DFT results

Compound	Symmetry	Case	Functional	Result	measured
BiS2	C2/m	at the lattice parameters of SbS2	rev-vdW-DF2	theoretical lowest direct band-gap energy E_dir 0.273 eV	-
BiPd6Ca	Cmmm	Cmmm ordered phase	SevenNet-l3i5 (machine-learned potential)	ΔHf -0.40 eV/atom	-
PdNiMg4Ge2	P-6m2	-	PET-OMat-S (machine-learned potential)	ΔHf -0.33 eV/atom	-
FeAcLiH6	P3m1	-1.5% strain applied along the [0001] axis	hybrid DFT (HSE06)	theoretical E_gap 2.81 eV	-
YGe2	I4_1/amd	(001) plane strained biaxially by +2%, remaining dimensions unchanged	hybrid DFT (HSE06)	theoretical E_gap 0.00 eV	unstrained YGe2 (Cc (tetragonal), I41/amd): band gap 0 eV (a metal, no gap)
Mn2Fe3Co2	Cm	+5.4% shear strain between [010] and [001]	HSE12	net magnetic moment μ 2.76 Bohr magnetons per atom	-
L12 Cu3Au	-	-	WC	mean atomic volume 12.9 A^3/atom	volume 13.08 Å³/atom (diffraction)
ordered Na0.75Li0.25S	Amm2	-	hybrid DFT (HSE06)	ΔHf -0.87 eV/atom	-